According to DFT-PBE, fluorite-type ScH2 (space group Fm-3m) has an average volume per atom of 9.0 A^3/atom. In the lab, it shows a volume of 9.12 Å³/atom (diffraction).